Computed values

When W3Ag in P2/m (uniaxial [010] strain of -3%) is calculated with DFT (PBE), the mean atomic volume is 16 Å³ per atom.
We ran DFT (PBEsol) on Co2GeSi in P2_1 (under biaxial strain of -1.6% in the (100) plane) and found that its mean atomic volume is 11 Å³ per atom.
In experiments on TiSi2 (Fddd) at ambient pressure, the volume is 14.14 Å³/atom (diffraction). We ran DFT (PBE) on C54 TiSi2 in Fddd (at 1.5 GPa) and found that its mean atomic volume is 14 Å³ per atom.
When AuCuPtSn in F-43m is calculated with DFT (PBE), the mean atomic volume is 17 Å³ per atom.